DFT results

Pb3Te2Br2 (space group C2/m), -0.75% biaxial strain in the (001) plane
functional: HSE
onset of strong absorption (10 per μm): 2.208 eV
reflectance at 589 nm: 37.30 %
refractive index at 589 nm: 4.122
extinction coefficient at 589 nm: 0.255
refractive index at 193 nm: 0.872
extinction coefficient at 193 nm: 1.355

BiSeI (space group P2₁/m)
functional: MVS
onset of strong absorption (10 per μm): 2.948 eV
reflectance at 589 nm: 25.84 %
refractive index at 589 nm: 3.067
extinction coefficient at 589 nm: 0.000
refractive index at 193 nm: 0.890
extinction coefficient at 193 nm: 1.782

Al₄Ga₂As₅P (space group P3m1)
functional: r²SCAN
onset of strong absorption (10 per μm): 2.912 eV
reflectance at 589 nm: 29.43 %
refractive index at 589 nm: 3.369
extinction coefficient at 589 nm: 0.089
refractive index at 193 nm: 1.476
extinction coefficient at 193 nm: 2.861

InAlPt₄Hf₄Sb₂ (space group I-4)
functional: GGA-PBEsol
onset of strong absorption (10 per μm): 1.772 eV
reflectance at 589 nm: 51.10 %
refractive index at 589 nm: 5.673
extinction coefficient at 589 nm: 1.372
refractive index at 193 nm: 2.012
extinction coefficient at 193 nm: 2.708

AgH2OCl (space group Pmma)
functional: GGA-PBEsol
onset of strong absorption (10 per μm): 3.789 eV
reflectance at 589 nm: 12.03 %
refractive index at 589 nm: 2.062
extinction coefficient at 589 nm: 0.016
refractive index at 193 nm: 1.933
extinction coefficient at 193 nm: 0.692

Na₂Se₅ (space group C2/m), +0.75% shear strain between [001] and [010]
functional: GGA-PBEsol
onset of strong absorption (10 per μm): 0.848 eV
reflectance at 589 nm: 48.63 %
refractive index at 589 nm: 3.859
extinction coefficient at 589 nm: 2.537
refractive index at 193 nm: 1.506
extinction coefficient at 193 nm: 1.427

TaBiO₄ (space group I4₁/amd)
functional: r²SCAN
onset of strong absorption (10 per μm): 4.590 eV
reflectance at 589 nm: 14.88 %
refractive index at 589 nm: 2.256
extinction coefficient at 589 nm: 0.000
refractive index at 193 nm: 2.641
extinction coefficient at 193 nm: 1.512

In3GaAl2As6 (space group Cm), +1.2% biaxial strain in the (001) plane
functional: r²SCANh
onset of strong absorption (10 per μm): 2.404 eV
reflectance at 589 nm: 32.19 %
refractive index at 589 nm: 3.601
extinction coefficient at 589 nm: 0.265
refractive index at 193 nm: 1.673
extinction coefficient at 193 nm: 2.799

pyrochlore Sn₂Bi₂O₇ (space group Fd-3m)
functional: r²SCAN
onset of strong absorption (10 per μm): 4.005 eV
reflectance at 589 nm: 17.20 %
refractive index at 589 nm: 2.417
extinction coefficient at 589 nm: 0.000
refractive index at 193 nm: 2.073
extinction coefficient at 193 nm: 2.015

As₄Se₂S₃ (space group C2/c)
functional: rev-vdW-DF2
onset of strong absorption (10 per μm): 1.435 eV
reflectance at 589 nm: 41.39 %
refractive index at 589 nm: 3.941
refractive index at 193 nm: 1.593
extinction coefficient at 193 nm: 1.870

TiCdO₃ (space group Pnma), +1.6% uniaxial strain along [001], other dimensions held
functional: HSE
onset of strong absorption (10 per μm): 3.989 eV
reflectance at 589 nm: 17.69 %
refractive index at 589 nm: 2.452
extinction coefficient at 589 nm: 0.000
refractive index at 193 nm: 1.904
extinction coefficient at 193 nm: 1.123

scheelite-type ZrSiO₄
functional: MS-PBEl
onset of strong absorption (10 per μm): 4.776 eV
reflectance at 589 nm: 12.73 %
refractive index at 589 nm: 2.109
extinction coefficient at 589 nm: 0.000
refractive index at 193 nm: 2.589
extinction coefficient at 193 nm: 0.605
experimental value: ZrSiO4 (zircon): refractive index = 1.923 (at 589 nm, birefringent)

Zn₈S₅Se₂Te (space group P3m1)
functional: PBE0
onset of strong absorption (10 per μm): 4.447 eV
reflectance at 589 nm: 17.03 %
refractive index at 589 nm: 2.405
extinction coefficient at 589 nm: 0.016
refractive index at 193 nm: 3.071
extinction coefficient at 193 nm: 1.290

Ca2CdZnSe4 (space group Pmm2)
functional: GGA-PBEsol
onset of strong absorption (10 per μm): 2.855 eV
reflectance at 589 nm: 21.59 %
refractive index at 589 nm: 2.718
extinction coefficient at 589 nm: 0.207
refractive index at 193 nm: 1.724
extinction coefficient at 193 nm: 1.651

CsAs4N3O6 (space group P6/mmm)
functional: r²SCAN+D3(BJ)
onset of strong absorption (10 per μm): 4.194 eV
reflectance at 589 nm: 11.05 %
refractive index at 589 nm: 1.996
extinction coefficient at 589 nm: 0.000
refractive index at 193 nm: 2.170
extinction coefficient at 193 nm: 0.767

Ir₈Te₅S₇ (space group P1), +2.4% biaxial strain in the (001) plane, other dimensions held
functional: HSE
remark: doubtful
onset of strong absorption (10 per μm): 1.195 eV
reflectance at 589 nm: 49.69 %
refractive index at 589 nm: 4.893
extinction coefficient at 589 nm: 2.043
refractive index at 193 nm: 1.923
extinction coefficient at 193 nm: 2.209

Cd₂BeTe₃ (space group Cmc2₁), on the lattice of BeHg2Te3
functional: GGA-PBEsol
onset of strong absorption (10 per μm): 2.505 eV
reflectance at 589 nm: 31.11 %
refractive index at 589 nm: 3.508
extinction coefficient at 589 nm: 0.213
refractive index at 193 nm: 1.228
extinction coefficient at 193 nm: 2.295

VSn₂Ga₃Ca₃O₁₄ (space group P321)
functional: DD-r²SCANH
onset of strong absorption (10 per μm): 4.366 eV
reflectance at 589 nm: 10.44 %
refractive index at 589 nm: 1.955
refractive index at 193 nm: 2.176
extinction coefficient at 193 nm: 0.513

cubic Ag₃PO₄, +1.6% uniaxial strain along [001]
functional: r²SCAN
onset of strong absorption (10 per μm): 4.108 eV
reflectance at 589 nm: 12.56 %
refractive index at 589 nm: 2.096
extinction coefficient at 589 nm: 0.058
refractive index at 193 nm: 2.016
extinction coefficient at 193 nm: 0.955
experimental value: unstrained Ag3PO4 (P-43n): refractive index = 1.975 (powder, at 589 nm, grain immersion in index oils)

β-GaSe
functional: TASK
onset of strong absorption (10 per μm): 3.856 eV
reflectance at 589 nm: 19.91 %
refractive index at 589 nm: 2.612
extinction coefficient at 589 nm: 0.000
refractive index at 193 nm: 1.834
extinction coefficient at 193 nm: 1.865
experimental value: GaSe (phase not stated): refractive index = 3 (at 514 nm)

cubic perovskite KYbF3 (space group Pm-3m)
functional: GGA-PBEsol
onset of strong absorption (10 per μm): 7.599 eV
reflectance at 589 nm: 3.894 %
refractive index at 589 nm: 1.492
extinction coefficient at 589 nm: 0.000
refractive index at 193 nm: 1.659
extinction coefficient at 193 nm: 0.028

Ga2Al4P5As (space group P3m1), -4.5% biaxial strain in the (0001) plane
functional: TASK
onset of strong absorption (10 per μm): 4.141 eV
reflectance at 589 nm: 22.69 %
refractive index at 589 nm: 2.819
extinction coefficient at 589 nm: 0.000
refractive index at 193 nm: 2.462
extinction coefficient at 193 nm: 3.100

CS₂ (space group Cmce), -1.6% biaxial strain in the (001) plane
functional: HSE06+D3
onset of strong absorption (10 per μm): 4.339 eV
reflectance at 589 nm: 11.38 %
refractive index at 589 nm: 2.018
extinction coefficient at 589 nm: 0.000
refractive index at 193 nm: 0.058
extinction coefficient at 193 nm: 0.578

zinc-blende MgSe (space group F-43m), +3% biaxial strain in the (001) plane
functional: DSH
onset of strong absorption (10 per μm): 5.245 eV
reflectance at 589 nm: 11.83 %
refractive index at 589 nm: 2.048
extinction coefficient at 589 nm: 0.000
refractive index at 193 nm: 3.234
extinction coefficient at 193 nm: 0.874
experimental value: unstrained MgSe (phase not stated): refractive index = 2.42 (at 589 nm)